{"compound": "Rb2KRhCl6", "space_group": "P-3m1", "method": "r2SCAN meta-GGA", "formation energy per atom [eV per atom]": -1.72}
{"compound": "ordered Cd0.5Zn0.5Te", "space_group": "I-42d, no. 122", "method": "DFT (PBEsol)", "formation energy per atom [eV per atom]": -0.39}
{"compound": "CaCu2As2", "space_group": "P4/nmm, no. 129", "method": "r2SCAN+SOC", "remark": "doubtful: it includes the strain energy of another functional's geometry", "formation energy per atom [eV per atom]": -0.58}
{"compound": "Fe5Ir6Ga", "space_group": "C2/m, no. 12", "method": "DFT (PBEsol)", "remark": "not the ground state", "formation energy per atom [eV per atom]": -0.06}
{"compound": "ordered Hf0.5Zr0.5Re2", "space_group": "P63mc, no. 186", "method": "r2SCAN meta-GGA", "formation energy per atom [eV per atom]": -0.45}
{"compound": "hR6-calcium disilicide", "method": "r2SCAN meta-GGA", "formation energy per atom [eV per atom]": -0.43, "experiment": "formation enthalpy -151 kJ/mol (C12, 298 K)"}
{"compound": "CdSn2S3", "space_group": "Imm2", "system": "sheet, 1 layer", "method": "PET-MAD-S 1.6 (machine-learned potential)", "remark": "doubtful: it includes the strain energy of another functional's geometry", "formation energy per atom [eV per atom]": -0.51}
{"compound": "Sn2TiS4Se2", "space_group": "C2/m, no. 12", "method": "DFT-LDA", "remark": "doubtful: it includes the strain energy of another functional's geometry", "formation energy per atom [eV per atom]": -0.68}
{"compound": "Ag3Cu2Al3", "space_group": "R3m, no. 160", "method": "PET-MAD-S 1.6 (machine-learned potential)", "formation energy per atom [eV per atom]": 0.04}
{"compound": "BaScAuSe3", "space_group": "P21/m, no. 11", "method": "r2SCAN+SOC", "remark": "doubtful: it includes the strain energy of another functional's geometry", "formation energy per atom [eV per atom]": -1.61}
{"compound": "Pd4Au", "space_group": "Immm", "method": "HSE06 hybrid DFT", "remark": "doubtful: it includes the strain energy of another functional's geometry", "formation energy per atom [eV per atom]": -0.05}
{"compound": "SnO2", "space_group": "P6322", "method": "WC", "remark": "doubtful: it includes the strain energy of another functional's geometry", "formation energy per atom [eV per atom]": -1.21, "experiment": "SnO2 (P42/mnm): formation enthalpy -577.6 kJ/mol (298 K)"}
{"compound": "YNb2B6", "space_group": "P6/mmm", "method": "r2SCAN+SOC", "remark": "doubtful: it includes the strain energy of another functional's geometry", "formation energy per atom [eV per atom]": -0.74}
{"compound": "Sr4PBr5", "space_group": "C2/m, no. 12", "method": "OFR2", "remark": "doubtful: it includes the strain energy of another functional's geometry", "formation energy per atom [eV per atom]": -2.14}
{"compound": "MgRh2", "space_group": "Fd-3m", "method": "WC", "formation energy per atom [eV per atom]": -0.22}
{"compound": "yttrium(III) fluoride (YF3)", "space_group": "P-3c1, no. 165", "method": "r2SCAN+SOC", "formation energy per atom [eV per atom]": -4.47, "experiment": "YF3 (Pnma): formation enthalpy -1718 kJ/mol (at 298 K)"}